Simulation summary

According to DFT (r2SCAN), TiRuPt2Si5 (No. 156) has a lattice constant a of 4.005 Å, a cell parameter along the c axis of 10.31 Å, a density ρ of 7.881 g/cc, a ⟨dNN⟩ of 2.460 Å, a minimum first-shell distance around Pt of 2.479 Å and a distance from Pt to its farthest first-shell neighbor of 2.613 Å.
At the DFT (r2SCAN) level, 15R-zinc sulfide (+4.5% biaxial strain in the (0001) plane) shows a lattice constant a of 3.979 Å, a cell parameter along the c axis of 45.50 Å, a density ρ of 3.890 g/cc, a ⟨dNN⟩ of 2.344 Å, a minimum first-shell distance around S of 2.342 Å and a distance from S to its farthest first-shell neighbor of 2.400 Å. In experiments on unstrained ZnS (15R, R3m), a = 3.82, c = 46.8 Å (hexagonal axes). In experiments on unstrained ZnS (phase not stated), the density is 4 g/cm³ (pigment).
At the r2SCAN+rVV10 level, NiPS3 (nickel phosphorus trisulfide) (No. 12) (+2% uniaxial strain along [100]) shows a lattice constant a of 5.915 Å, a lattice constant b of 9.998 Å, a cell parameter along the c axis of 6.624 Å, a density ρ of 3.304 g/cc, a ⟨dNN⟩ of 2.115 Å and a minimum first-shell distance around Ni of 2.441 Å. In the lab, NiPS3 (C2/m) shows a = 5.81 Å (on the paper's own axes).
At the DFT (r2SCAN) level, SnGe3Te4 (No. 47) (at 0.5 GPa) shows a lattice constant a of 4.273 Å, a lattice constant b of 6.065 Å, a cell parameter along the c axis of 8.575 Å, a density ρ of 6.329 g/cc, a ⟨dNN⟩ of 2.993 Å and a minimum first-shell distance around Ge of 2.954 Å.